DFT (r2SCAN) predicts that ZrNiH3 (Cmcm) has a formation energy of -0.48 eV/atom.

hybrid DFT (HSE06) gives Ag2ZnSiSe4 (Pc) a computed least direct gap of 2.07 eV, a density of 5.29 g/cm³ and an energy above competing phases of -5 meV/atom.

DFT (r2SCAN) predicts that Ca4Bi2O9 (P-3c1) has a density of 5.53 g/cm³, an energy above competing phases of 7 meV/atom and a cohesive energy of 4.82 eV/atom.

the study of a defect (r2SCAN, against HSE06's band edges) gives Cu on Si's site in 6H-SiC (P63mc) a defect's formation energy in mid-gap, under the growth that favours it of 4.66 eV and a defect's formation energy in mid-gap on its cheapest site, under the growth that favours it of 4.65 eV.

r2SCAN+rVV10 predicts that ordered AlAs0.5P0.5 (P-4m2) has a computed band gap of 1.54 eV.

DFT (r2SCAN) gives B_i in MnP-type PdGe (Pnma) a binding energy of one added B atom of -2.53 eV, a volume that one added B atom takes up of 13.2 Å³ and a change of the cell's net moment with one B atom added of 0.00 μB.

DFT (r2SCAN) predicts that GdNi9In2 (P4/mbm) has a shear modulus of 69 GPa and a Young's modulus of 180 GPa.

r2SCAN+U gives NiSeO4·H2O (C2/c) a formation energy of -1.06 eV/atom.

r2SCAN+U+rVV10 gives SnVO4 (010) (Cmmm) an ionization energy of 6.06 eV.

r2SCAN+rVV10 gives Mg2BiN (R-3m) a formation energy of -0.66 eV/atom.

r2SCAN, against HSE06's band edges gives Ge on S's site in Cu2InAlSeS3 (P1) a defect's acceptor level, above the valence-band top of 1.31 eV and a defect's deepest level, from the nearer band edge of 0.56 eV.

DFT (r2SCAN) gives Ti4N3 (C2/m) a shear modulus of 134 GPa and a Young's modulus of 338 GPa.

r2SCAN+rVV10 predicts that beta-Tl2TeO3 has a computed band gap of 2.60 eV.

DFT (r2SCAN) predicts that Mg16Cr7WN24 (Pm) has a formation energy of -0.88 eV/atom.

DFT (r2SCAN) gives Hf3TaFe8 (P3m1) a net magnetic moment of 1.27 μB/atom.

DFT (r2SCAN) predicts that MgHf2N3 (C2/m) has a surface energy of the lowest termination of the easiest face of 1.45 J/m² and a work function of the lowest termination of the easiest face of 2.04 eV.

DFT (r2SCAN) gives LiCeCu2As2 (P-3m1) (remark: the magnetic order is undecided) a largest atomic moment of 0.97 μB, a magnetisation of 0.11 T, a size of the spin polarisation at Fermi level of 63 % and a lead of parallel spins over the best other order of 4 meV per magnetic atom.

r2SCAN+rVV10 gives Na2HfCl6 (R-3) a bulk modulus of 15 GPa.

DFT (r2SCAN) predicts that V2RuOs (331) (Fm-3m) has a surface energy of 2.89 J/m2.

band alignment in G0W0 (on r2SCAN's bands) predicts that pyrochlore Lu2Ti2O7 (100) (Fd-3m) (remark: a learned potential puts a cut that couldn't be used 0.24 J/m² lower) has an ionisation energy by G0W0 of 7.91 eV and an electron affinity by G0W0 at the most stable face of 3.34 eV.

DFT (r2SCAN) predicts that VMo4Si3 (110) (I4/mcm) has a work function of 4.79 eV.

r2SCAN+U predicts that Ba2CoTeO6 (C2/m) has a largest atomic moment of 2.64 μB, a magnetisation of 0.00 T and a lead of parallel spins over the best other order of -10 meV per magnetic atom.

HSEsol gives Cu9Al27As17NSe18 (Pmm2) a net magnetic moment of 0.00 μB/atom.

HSE06 with spin-orbit coupling where it matters, averaged at 300 K, over all directions predicts that arsenopyrite-type RuSbS has a mean hole mass in HSE06 of 0.65 mₑ.

r2SCAN+U gives BaCoO2 (P3_121) a volume of 16.8 Å³/atom. Experimentally, it has a volume of 16.62 Å³/atom (diffraction).

r2SCANh gives Y16Zn7SnS32 (P-43m) a computed band gap of 1.45 eV.

DFT (r2SCAN) predicts that D023 HfAl3 (I4/mmm) has a shear modulus of 90 GPa and a Young's modulus of 215 GPa.

hybrid DFT (HSE06) predicts that Sc2TeS2 (Immm) has a volume of 25.1 Å³/atom.

DFT (r2SCAN) gives V5Ga2C3 (01-15) (R-3m) a surface energy of 2.22 J/m2.

DFT (r2SCAN) gives Ba3Ta6Si4O26 (P-62m) a density of 6.15 g/cm³, an energy above competing phases of -29 meV/atom and a cohesive energy of 6.98 eV/atom.

DFT (r2SCAN) predicts that Zr3Mn4Si4 (121) (Immm) has a surface energy of 1.71 J/m2.

DFT (r2SCAN) predicts that MnNi6Zn (Fm-3m) has a density of 8.87 g/cm³, an energy above competing phases of 26 meV/atom, a cohesive energy of 4.22 eV/atom and a states at Fermi level of 0.53 per eV per atom.